Calculated properties

DFT-r2SCAN run on Ba3As2P4N8O6 (P-1, triclinic), +2.4% [001] uniaxial strain finished: unit-cell parameter a = 6.375 angstrom, cell parameter along the b axis = 7.491 angstrom, c lattice constant = 7.709 angstrom, density ρ = 4.644 g/cm3, average nearest-neighbor distance = 1.756 angstrom, shortest Ba–neighbor distance in the first coordination shell = 2.748 angstrom
PET-MAD-S 1.6 (machine-learned potential) run on Li3InAg2At6 (P31m, trigonal) finished: average volume per atom = 40 Å3/atom
DFT (LDA) run on zinc-blende CdS, -2% [001] uniaxial strain finished: calculated smallest valence-to-conduction band gap at the same k-point = 0.807 eV; vs measured: unstrained CdS (cubic, F-43m): band gap 2.41 eV
vdW-DF-cx run on Ta2CrMn2Co (C2/m, monoclinic) finished: density of states N(E) averaged over approximately EF ± 0.4 eV = 1.259 states/eV per atom
r²SCAN+rVV10 run on SiC (P-6m2, hexagonal), -1% [0001] uniaxial strain finished: strain energy = 0.166 meV atom⁻¹, uniaxial stress σ (positive in tension) = -0.317 GPa
DFT-r2SCAN run on LaScCu2 (P4/mmm, tetragonal), at the lattice parameters of LaScZn2 finished: resistivity–mean free path product in the basal plane = 10.33 10⁻¹⁶ Ω m², c-axis resistivity–mean free path product = 15.23 10⁻¹⁶ Ω m²
DFT-PBEsol run on RbH2SI (Pmma, orthorhombic) finished: compression modulus = 8 GPa
HISS run on ZrMoSi6 (P4/mmm, tetragonal) finished: average volume per atom = 14 Å3/atom
DFT-r2SCAN run on SrCaPt2Ga (Imm2, orthorhombic), biaxial ε∥ = -0.5%, (010) plane finished: unit-cell parameter a = 4.223 angstrom, cell parameter along the b axis = 5.733 angstrom, c lattice constant = 9.197 angstrom, density ρ = 8.764 g/cm3, average nearest-neighbor distance = 2.779 angstrom, shortest Ca–neighbor distance in the first coordination shell = 3.091 angstrom
PET-OMAD-S (machine-learned potential) run on B2 LuHg finished: compression modulus = 75 GPa
DFT-HSE06 run on AgAlSn (F-43m, cubic) finished: compression modulus = 68 GPa
TASK run on BeMg3Se4 (I-42m, tetragonal) finished: calculated smallest valence-to-conduction band gap at the same k-point = 4.706 eV
DFT-HSE06 run on BaCaAuAs (F-43m, cubic), at the lattice parameters of BaCaAuSb finished: calculated smallest valence-to-conduction band gap at the same k-point = 1.203 eV
DFT-r2SCAN run on Ga5SbAs4 (I-4) finished: formation energy from the elements = -0.4 eV/atom
DFT-r2SCAN run on La3Ag (P4/mmm) finished: density of states N(E) averaged over approximately EF ± 0.2 eV = 1.393 states/eV per atom, mean magnitude of the group velocity on the Fermi surface = 3.080 10⁵ m/s, orientationally averaged unscreened plasma frequency = 4.299 eV, Drude ħω_p (ab-plane component) = 4.508 eV, Drude plasma energy ħω_p along the c axis = 3.847 eV, product of resistivity and electron mean free path, averaged over directions = 11.37 10⁻¹⁶ Ω m²
DFT-r2SCAN run on Hf2Ru6B (Fm-3m, cubic) finished: room-temperature resistivity = 42 μΩ cm
DFT-HSE06 run on Ga6N2P3As (P3m1, trigonal) finished: formation energy from the elements = -0.2 eV/atom
DFT-PBEsol run on PbMg4SeTe4 (I4/mmm, tetragonal), under an applied pressure of 4 GPa finished: average volume per atom = 25 Å3/atom
DFT-HSE06 run on Fe3Ge (Pm-3n) finished: average volume per atom = 13 Å3/atom; vs measured: Fe3Ge (P63/mmc): volume 12.21 Å³/atom (diffraction)
BEEF-vdW run on SrHgSn (P63mc) finished: density of states N(E) averaged over approximately EF ± 0.2 eV = 0.200 states/eV per atom
r²SCAN+rVV10 run on YHBrI (P63mc, hexagonal), under an applied pressure of 3 GPa finished: calculated energy gap = 3.4 eV
PET-OMat-S+D3(BJ) (machine-learned potential) run on K2TiCl2I4 (C2/m, monoclinic), at the lattice parameters of K2HfCl2I4 (remark: without LO-TO splitting) finished: highest phonon wavenumber at q = 0 (without LO–TO splitting) = 353 1/cm
DFT-PBEsol run on CoCuAl (I4mm, tetragonal), -2.4% [110] uniaxial strain finished: calculated energy gap = 0.0 eV
DFT-HSE06 run on Ru2ZnAl3 (Cmmm, orthorhombic) finished: density of states N(E) averaged over approximately EF ± 0.2 eV = 0.277 states/eV per atom
DFT-PBEsol run on MgLi2SnTe4 (I-4, tetragonal) finished: average volume per atom = 32 Å3/atom
optPBE-vdW run on ordered W0.75Mo0.25S0.5Se1.5 (P3m1, trigonal) finished: average volume per atom = 21 Å3/atom
DFT-PBEsol run on AgGa2Ge5 (Fmmm, orthorhombic) (remark: without LO-TO splitting) finished: highest phonon wavenumber at q = 0 (without LO–TO splitting) = 149 1/cm
DFT-r2SCAN run on Sc2CS (R3m), +2% biaxial strain in the (0001) plane, other dimensions held finished: lowest zone-centre optic mode frequency (negative when imaginary) = 194.2 1/cm
DFT-HSE06 run on ordered Rb0.5K0.5TlAg2Te2 (C2/m, monoclinic) finished: calculated smallest valence-to-conduction band gap at the same k-point = 1.213 eV
DFT-HSE06 run on Sc3ZnO (Pm-3m, cubic) finished: compression modulus = 107 GPa
DD-r²SCANH run on BaB2PbO6 (R-3, rhombohedral) finished: calculated smallest valence-to-conduction band gap at the same k-point = 5.454 eV
DFT-HSE06 run on WAl (I41/amd, tetragonal) (remark: doubtful: it includes the strain energy of another functional's geometry) finished: relative energy vs. the P4/nmm polymorph = 66.06 meV atom⁻¹